Comparing methods with experiment: lattice constant a

Li2CdPb (F-43m). Measurements give 6.837 Å (diffraction). Calculations give 6.907 Å with DFT (r2SCAN).

Bi8Se9 (R-3m). Measurements give 4.16 Å and 4.222 Å (powder X-ray diffraction). Calculations give 4.189 Å with r²SCAN+D3(BJ).

TbAl2Si2 (P-3m1). In the lab it is 4.184 Å (powder, X-ray diffraction). Calculations give 4.155 Å with DFT-PBEsol.

Sm2O2S (P-3m1). Experiment gives 3.893 Å (La2O3 type). Calculations give 3.844 Å with DFT-PBEsol.